DFT results

MACE-MPA-0 (machine-learned potential) gives PbTi2ZrO6 (I-42m, No. 121) a volume of 11.9 Å³ per atom. GGA-PBE gives TaNb5P6 (Imm2, No. 44) (biaxial ε∥ = +2.4%, (010) plane) a distance from Ta to its farthest first-shell neighbor of 2.566 angstrom and a strain perpendicular to the (010) plane of -1.884 %. AM05 gives barium monoferrite (BaFe2S4) (I4/m) (+2.4% biaxial strain in the (001) plane, other dimensions held) a calculated energy gap of 0.41 eV. GGA-PBE predicts that HfZr2TiO8 (P2, No. 3) has a calculated min. direct gap of 2.951 eV. PBE+D3(BJ) predicts that trigonal Se (P3221) (remark: doubtful: it relaxed to a cell whose proportions differ from the given one's by over 8%) has a directionally averaged hole effective mass (harmonic mean) of 0.234 m_e. In experiments on it, the hole mass is 1.4 m_e (trigonal, density-of-states). PBE+D2 predicts that NaLi7O4 (P-43m, No. 215) (remark: doubtful) has a directionally averaged hole effective mass (harmonic mean) of 1.597 m_e. GGA-PBE predicts that NbMo2 (I4/mmm, No. 139) has a C13 of 143.6 GPa, a C33 of 394.0 GPa, a C44 of 81.00 GPa, an orientationally averaged unscreened plasma frequency of 7.218 eV, an in-plane Drude plasma frequency of 7.452 eV and a c-axis Drude plasma frequency of 6.725 eV. MACE-MPA-0 (machine-learned potential) gives Ba3SrNb2O9 (P-3m1, No. 164) a formation enthalpy of -2.98 eV atom⁻¹. r²SCAN gives GeSi3O8 (P321, No. 150) (P321 configuration, 12% heteroatomic pairs) a density of 2.426 g/cm3, a mean nearest-neighbor separation of 1.633 angstrom, a unit cell dimension a of 5.079 angstrom and a c lattice constant of 17.46 angstrom. PET-OMat-S (machine-learned potential) gives NiCuAl2 (P4/mmm, No. 123) a volume of 12.6 Å³ per atom. GGA-PBE gives ilmenite-type MnNiO3 (+4.5% strain applied along the [1-100] axis) (remark: not the ground state) a magnetic moment per atom of 1.00 μ_B/atom. In the lab, unstrained MnNiO3 (R-3) shows a saturation moment per atom of 0.152 μB (0 K). GGA-PBEsol gives NaBaZrBiO6 (F-43m) (+1% biaxial strain in the (001) plane) a density of 6.340 g/cm3, a mean nearest-neighbor separation of 2.250 angstrom, a shortest O–X distance (X in the first shell) of 2.057 angstrom, a distance from O to its farthest first-shell neighbor of 2.109 angstrom and a strain perpendicular to the (001) plane of -0.426 %. GGA-PBEsol predicts that LuSi2NbO8 (I-4m2) (-1.5% biaxial strain in the (001) plane) has a unit cell dimension a of 6.493 angstrom, a c lattice constant of 5.982 angstrom, a density of 5.952 g/cm3, a mean nearest-neighbor separation of 1.704 angstrom, a shortest Lu–X distance (X in the first shell) of 2.118 angstrom and a distance from Lu to its farthest first-shell neighbor of 2.325 angstrom. r2SCAN+D3(BJ)+SOC predicts that Cs2AgInCl6 double perovskite (Fm-3m, No. 225) has an average electron effective mass of 0.30 m_e. GGA-PBEsol predicts that cubic perovskite PbSnO3 (Pm-3m) has a volume of 13.5 Å³ per atom. Experiment gives PbSnO3 (Fd-3m) a volume of 15.39 Å³/atom (diffraction). rev-vdW-DF2 gives Ag2PbPI (P3m1) a θD from the mean sound velocity of 163.8 K. DFT-LDA gives W3MoSSe7 (P3m1, No. 156) a directionally averaged hole effective mass (harmonic mean) of 0.984 m_e. r²SCAN gives Ge3C (P2/m, No. 10) (biaxial ε∥ = +1.2%, (001) plane) a unit cell dimension a of 6.082 angstrom, a lattice constant b of 3.660 angstrom, a c lattice constant of 6.409 angstrom, a density of 5.353 g/cm3, a mean nearest-neighbor separation of 2.029 angstrom and a shortest C–X distance (X in the first shell) of 1.508 angstrom. PET-OMat-S (machine-learned potential) predicts that Ta3W2C5 (C2/m, No. 12) has a volume of 10.9 Å³ per atom. GGA-PBE predicts that TiMoN2O2 (C2/m, No. 12) (biaxial ε∥ = -0.5%, (010) plane) has an elastic strain energy of 0.663 meV/atom and an average in-plane stress (tensile positive) of -1.704 GPa. rSCAN gives TaWS4 (P-6m2, No. 187) (remark: doubtful: it includes the strain energy of another functional's geometry) a formation enthalpy of -1.06 eV atom⁻¹. GGA-PBE gives TiTaNb4N6 (P3m1) (+2.25% shear strain between [0001] and [1-100]) a mean nearest-neighbor separation of 2.195 angstrom, a shortest N–X distance (X in the first shell) of 2.147 angstrom and a distance from N to its farthest first-shell neighbor of 2.260 angstrom. GW (G0W0 from PBE) gives InGaAl2N4 (P3m1, No. 156) a calculated min. direct gap of 2.148 eV. WC gives B2 AlNi (at the lattice parameters of AlCu) a magnetic moment per atom of 0.00 μ_B/atom.